Formula & Space group & Case & Theory & Remark & Result & experiment \\
\hline
Cs$_2$F$_6$FeNa & Fm$\bar{3}$m & - & LDA & - & net magnetic moment μ 0.50 μB per atom & - \\
HfN$_2$Zr & P4/mmm & - & LDA & - & unit cell dimension a 3.179 angstrom; unit-cell parameter c 4.501 angstrom; density ρ 10.87 g/cc; avg. NN distance r$_{NN}$ 2.248 angstrom & - \\
ZrWO5 & Pm & -1.5% biaxial strain in the (100) plane & PBEsol & - & average in-plane normal stress (+ tensile, − compressive) -3.442 GPa & - \\
Al$_3$Cu$_3$Pt$_2$ & P$\bar{6}$m2 & - & LDA & - & DOS near E$_F$ (about ±0.2 eV) 0.431 states/eV per atom & - \\
SSeTa & - & free-standing 2D crystal & PBE & doubtful & workfunction 5.55 eV & - \\
t-tellurium & - & (11$\bar{2}$0) biaxial strain, ε = +1.5% & PET-MAD-S 1.6+D3(BJ) (machine-learned potential) & without LO-TO splitting & highest-frequency Γ mode without LO–TO splitting 136 cm^-1 & unstrained Te (crystalline tellurium, P3121): highest zone-centre phonon 142 cm⁻¹ (Raman scattering) \\
BiPb$_3$Rb$_2$ & R$\bar{3}$m & in the K$_2$BiPb$_3$ lattice & revPBE & - & calculated E$_{gap}$ 0.00 eV & - \\
RuCo2PdSi8 & P2/m & - & PBEsol & - & V/N 13.8 Å³/atom & - \\
MoReSe4 & - & sheet, -0.8% uniaxial strain in its plane, at right angles to a shortest lattice vector & PBE & - & unit cell dimension a 3.249 angstrom; cell length b 5.740 angstrom; avg. NN distance r$_{NN}$ 2.522 angstrom; thickness t measured between outermost atomic centres 3.584 angstrom; shortest Mo–neighbor distance in the first coordination shell 2.544 angstrom; distance from molybdenum to the furthest atom in its first coordination sphere 2.599 angstrom & - \\
Bi$_2$GeSeTe$_3$ & R3m & - & rev-vdW-DF2 & doubtful & DOS near E$_F$ (about ±0.2 eV) 0.190 states/eV per atom & - \\
S$_3$Se$_2$Zn$_5$ & R3m & (10$\bar{1}$0) biaxial strain, ε = +3% & PBE & - & strain energy 14.36 meV/atom; average in-plane normal stress (+ tensile, − compressive) 3.443 GPa & - \\
CuMg$_3$O$_4$ & Pm$\bar{3}$m & - & r²SCAN & - & V/N 9.2 Å³/atom & - \\
PSe & P$\bar{3}$m1 & +2.25% [11$\bar{2}$0] uniaxial strain, lateral dimensions fixed & PET-OMat-S+D3(BJ) (machine-learned potential) & - & strain energy 2.533 meV/atom; stress along the uniaxial loading direction (positive for tension) 1.792 GPa & - \\
AlAs$_2$Ga$_2$N$_2$Sb & P3m1 & - & MACE-MPA-0 (machine-learned potential) & - & ΔE$_f$ -0.13 eV atom⁻¹ & - \\
LuO$_3$Y & P3m1 & -0.5% [11$\bar{2}$0] uniaxial strain & PET-OMat-S (machine-learned potential) & - & strain energy 0.050 meV/atom; stress along the uniaxial loading direction (positive for tension) -0.220 GPa & - \\
gallium monotelluride & - & free-standing 2D crystal & HSEsol & - & calculated min. direct gap 2.483 eV & - \\
Ba$_3$Mn$_{10}$O$_{17}$ & R$\bar{3}$m & - & PBE+U & - & net magnetic moment μ 1.40 μB per atom & - \\
zincblende cadmium(II) telluride & - & -0.8% [001] uniaxial strain & HSE06 & - & calculated E$_{gap}$ 1.44 eV & CdTe (F-43m): band gap 1.4 eV (p-type electrode) \\
CsInSeTe & Fmmm & - & PET-OMAD-S (machine-learned potential) & - & V/N 35.2 Å³/atom & - \\
anti-Ruddlesden-Popper OSb$_2$Sr$_4$ & I4/mmm & [100], [001] shear strain component = +4.5% & PBEsol & doubtful & average high-frequency dielectric constant 9.742; long-wavelength refractive index n$_∞$ averaged over polarisation directions 3.121 & - \\
MoTaW$_2$ & P2/m & (001) biaxial strain, ε = +0.75% & EAM (force field) & - & strain energy 2.612 meV/atom; average in-plane normal stress (+ tensile, − compressive) 3.402 GPa & - \\
O$_6$SnSr$_2$Ti & I4/m & +3% [001] uniaxial strain & PBE & - & calculated E$_{gap}$ 2.72 eV & - \\
C$_2$TaZr & Pmm2 & - & MACE-MPA-0 (machine-learned potential) & - & V/N 12.5 Å³/atom & - \\
α-elemental tantalum & - & - & LDA & - & DOS near E$_F$ (about ±0.2 eV) 1.286 states/eV per atom; average Fermi velocity 6.286 10⁵ m/s & - \\